[r²SCAN] ThSi2 in P6/mmm: lattice parameter a = 4.113 Å, c-axis lattice parameter = 4.178 Å [experiment: a = 4.136, c = 4.126 Å (AlB2 type, low-temperature form)]
[r²SCAN] TlGeI3 in #62: lattice parameter a = 10.43 Å, b-axis length = 4.407 Å, c-axis lattice parameter = 16.34 Å [experiment: a = 10.066, b = 4.414, c = 16.359 Å (experimental cell quoted from ICSD 201144, on the paper's own axes)]